Calculated properties

formula  symmetry  case  experimental value  method  remark  calculated E_gap [eV]
trigonal ordered In₀.₅Ga₀.₅Se  P3m1, no. 156  P = 1.5 GPa  -  HSE06+D3  -  1.3
orthorhombic LaInO3  Pnma  -  -  AM05  -  2.9
trigonal ditantalum silicide  P3̄m1, no. 164  ε_biax = -1% in the (101̄0) plane  unstrained Ta2Si (I4/mcm): band gap = 0 eV (metallic, no gap)  HSE06  -  0.0
AlNb2C2  Immm  -  -  r2SCAN+SOC  -  0.0
rhombohedral KB₂AsO₆  R3̄, no. 148  -  -  HSE06  -  5.6
Cu3PSe4  P-43m  +1% biaxial strain in the (001) plane, other dimensions held  unstrained Cu3PSe4 (Pmn21): band gap = 1.35 eV (optical band gap)  SCAN  -  0.0
ThCr2Si2-type GdIr₂Si₂  -  ε_biax = +1% in the (001) plane  -  HSE06  -  0.0
monoclinic Cs₄MoWO₄S₄  C2, no. 5  -  -  LAK  -  3.0
orthorhombic GaAl₂As₃  C222₁, no. 20  -  -  evGW0@r2SCAN  -  1.9
half-Heusler NbRuSb  F-43m  -  -  revPBE0  -  1.6
VSe  P63/mmc  -  -  r2SCAN-L  not the ground state  0.0
monoclinic mercury(II) cyanamide  P2₁/c, no. 14  uniaxial strain ε = -1.2% along [001]  -  optB88-vdW  -  1.9